| Compound | Space group | Case | experimental value | Method | Remark | Result |
|---|---|---|---|---|---|---|
| LaRu2Ga2B | P4/mmm | - | - | PBEsol | - | computed band gap 0.00 eV |
| calcium gallate | Pna21 | - | - | HSE06 | - | computed smallest valence-to-conduction band separation at the same k-point 4.84 eV; computed band gap with SOC 4.83 eV |
| silicon dioxide | I-42d | - | SiO2 (P42/mnm): optical gap = 8.75 eV (single crystal, 290 K, optical absorption threshold) | HSE06 | - | computed smallest valence-to-conduction band separation at the same k-point 7.71 eV |
| Hf2BAs | P63/mmc | spin-orbit: if heavy | - | the bands' velocities (r2SCAN, with PBEsol's spin-orbit correction) | - | Drude plasma frequency calculated with r2SCAN 3.88 eV |
| Na2LiCa3Mg3Sb2PTe3 | P31m | - | - | r2SCAN | - | magnetization M 0.00 μB per atom |
| Ag2PdO3 | R32 | (01-12) surface | - | r2SCAN | perhaps lowered by a distortion | surface energy 0.88 J m-2 |
| cesium aluminate | P2/m | - | - | r2SCAN0 | - | computed band gap 6.96 eV |
| LaNb7O19 | P321 | - | - | r2SCANh | - | computed smallest valence-to-conduction band separation at the same k-point 3.65 eV; computed band gap with SOC 3.40 eV; mass density 5.38 g/cm3; ΔE vs. competing phases -3 meV/atom |
| SnTa2O6 | P-31m | - | - | r2SCAN | - | mass density 7.56 g/cm3; ΔE vs. competing phases 96 meV/atom; cohesive energy (E_coh) 6.67 eV atom⁻¹ |
| NaCuO2 | Pnnm | - | - | r2SCAN+U | - | mass density 4.39 g/cm3; ΔE vs. competing phases 28 meV/atom |
| K2V4O10(SeO3) | P1 | - | - | r2SCAN | - | mass density 2.84 g/cm3; ΔE vs. competing phases 33 meV/atom; cohesive energy (E_coh) 5.23 eV atom⁻¹ |
| MgCdZnAs2 | I41/acd | temperature: 300 | - | r2SCAN | - | r2SCAN-BTE phonon thermal conductivity at 300 K, maximised over all directions 0.63 W/(m·K); direction-averaged phonon thermal conductivity of the isotopically pure crystal at 300 K from the Boltzmann transport equation with r2SCAN 0.59 W/(m·K); four-phonon contribution to the total scattering rate of heat-carrying phonons at 300 K (BTE, r2SCAN) 20.4 %; phonon MFP at 50% of cumulative κ_L at 300 K from the Boltzmann transport equation with r2SCAN 20.7 nm; r2SCAN phonon thermal conductivity in the a direction at 300 K from Boltzmann transport theory 0.63 W/(m·K); BTE-calculated b-direction phonon thermal conductivity κ_ph at 300 K in r2SCAN 0.63 W/(m·K) |
| AgBiS2 | C2/c | temperature: 300 | AgBiS2 (phase not stated): thermal conductivity = 0.68 W/(m K) (298 K, lattice part, n-type) | Boltzmann equation in PET-MAD, on a structure that the potential relaxed and DFT didn't | - | MLIP-BTE ⟨κ_lat⟩ at 300 K 0.59 W/(m·K); MLIP-BTE lattice thermal conductivity κ_L in the best-conducting direction at 300 K 0.68 W/(m·K); lowest directional lattice thermal conductivity at 300 K from the Boltzmann transport equation with a machine-learning interatomic potential 0.49 W/(m·K); max-to-min anisotropy ratio of the phonon thermal conductivity at 300 K from BTE calculations with a machine-learned force field 1.38; directionally averaged lattice thermal conductivity κ_L of the isotopically pure crystal at 300 K from the phonon BTE with an ML potential 0.59 W/(m·K); MLIP-predicted mean relative line width of the phonon modes at 300 K from the Peierls-Boltzmann equation 7.92 % |
| KTe2 | Immm | - | - | r2SCAN+rVV10 | - | E_form -0.67 eV atom⁻¹ |
| PbHfS3 | R3c | - | - | r2SCAN+rVV10 | - | E_form -1.30 eV atom⁻¹ |
| Pb2Se11 | P21 | - | - | r2SCAN+rVV10 | - | computed band gap 1.28 eV |